Computed values

- tetragonal Ca3Co8Ge8KNa (space group I4mm, tetragonal): r²SCAN+rVV10 mean atomic volume 17.2 Å³ per atom
- cubic RuSi64 (space group P-43m, cubic): DFT-r2SCAN mean atomic volume 19.9 Å³ per atom
- Ni3Ga3Al (space group Ia-3d): DFT-r2SCAN mean atomic volume 13.0 Å³ per atom
- cubic Bi3Ni3O11 (space group Pn-3, cubic): DFT-r2SCAN mean atomic volume 10.7 Å³ per atom
- triclinic Ca17CuFMo6O35 (space group P1, triclinic): DFT-r2SCAN mean atomic volume 13.8 Å³ per atom
- rhombohedral Bi4ILi2 (space group R-3m, rhombohedral): r²SCAN+rVV10 mean atomic volume 30.6 Å³ per atom
- trigonal KN16Ta4W8 (space group P-3m1, trigonal): DFT-r2SCAN mean atomic volume 12.8 Å³ per atom
- tetragonal B3InP4 (space group I-42m, tetragonal): DFT-r2SCAN mean atomic volume 14.6 Å³ per atom
- Mg20BeSe20S (space group P1): HSEsol mean atomic volume 25.2 Å³ per atom
- AgCuHgGeSe4 (space group I-4): HSE06+D3 mean atomic volume 23.8 Å³ per atom
- orthorhombic Ge2PrRu (space group Cmcm, orthorhombic): DFT-r2SCAN mean atomic volume 20.4 Å³ per atom
- triclinic As4Li3O12 (space group P-1, triclinic): r²SCAN+rVV10 mean atomic volume 9.6 Å³ per atom
- rhombohedral BiLiO3 (space group R-3, rhombohedral): DFT-HSE06 mean atomic volume 12.5 Å³ per atom
- tetragonal Ge2Si7Sn (space group I-4m2, tetragonal): DFT-r2SCAN mean atomic volume 21.9 Å³ per atom
- trigonal BaNbO6SrZr (space group P3, trigonal): DFT-r2SCAN mean atomic volume 13.9 Å³ per atom
- orthorhombic H4HgRb2 (space group Pnma, orthorhombic): r²SCANh mean atomic volume 20.4 Å³ per atom
- trigonal As2CsPa (space group P-3m1, trigonal): DFT-r2SCAN mean atomic volume 33.9 Å³ per atom
- monoclinic Hf2O6Th (space group P2_1/c, monoclinic): DFT-r2SCAN mean atomic volume 12.8 Å³ per atom
- orthorhombic MgN2O2PY (space group Pnma, orthorhombic): DFT-r2SCAN mean atomic volume 12.2 Å³ per atom
- Li16Zn8Al16Se37S2 (space group P1): r²SCAN+rVV10 mean atomic volume 22.6 Å³ per atom
- Nb3Ge2 (space group P4/mbm): DFT-r2SCAN mean atomic volume 16.7 Å³ per atom
- rhombohedral HfNiO3 (space group R-3, rhombohedral): r²SCAN+U mean atomic volume 11.3 Å³ per atom
- tetragonal Ba4GeSi (space group P4/mmm, tetragonal): DFT-r2SCAN mean atomic volume 42.7 Å³ per atom
- PbTi8Si15O48 (space group P1): r²SCANh mean atomic volume 11.8 Å³ per atom
- tetragonal CaGe2Zn2 (space group I4/mmm, tetragonal): DFT-PBEsol mean atomic volume 18.9 Å³ per atom [observed: volume 19.23 Å³/atom (diffraction)]
- orthorhombic AlRu2Ti (space group Pmma, orthorhombic): OFR2 mean atomic volume 13.7 Å³ per atom
- triclinic HfNb5O24Sc6 (space group P-1, triclinic): DFT-r2SCAN mean atomic volume 11.8 Å³ per atom
- monoclinic CsNaNb16O32Sr6 (space group Pm, monoclinic): DFT-r2SCAN mean atomic volume 13.7 Å³ per atom
- orthorhombic B2Ni3Pd (space group Fmm2, orthorhombic): DFT-r2SCAN mean atomic volume 9.4 Å³ per atom
- orthorhombic Rb3Se3TeV (space group Pnma, orthorhombic): r²SCAN+rVV10 mean atomic volume 35.1 Å³ per atom
- SrPt5Ge2 (space group Immm): DFT-r2SCAN mean atomic volume 17.7 Å³ per atom
- monoclinic Ge9Mg7O24 (space group P2, monoclinic): DFT-r2SCAN mean atomic volume 11.2 Å³ per atom